Compound, Space group, Case, Theory, Result
Mg7Bi16LuO48(010) surface, Fmmm, -, r²SCAN, surface energy 1.00 J/m²
ZrCaGeO5, P-1, -, "a hybrid's calculation of manganese's light (HSE06 ΔSCF on r2SCAN+U's structure, scaled to measurement)", energy of Mn²⁺'s emission 2.003 eV
DyP, Fm-3m, (100) surface, RPBE, adsorption energy of O by RPBE 0.07 eV
Pt3Gd, Pm-3m, -, r²SCAN, density 17.64 g/cm³; energy above competing phases -24 meV/atom; cohesive energy 6.27 eV/atom; states at Fermi level 0.69 per eV per atom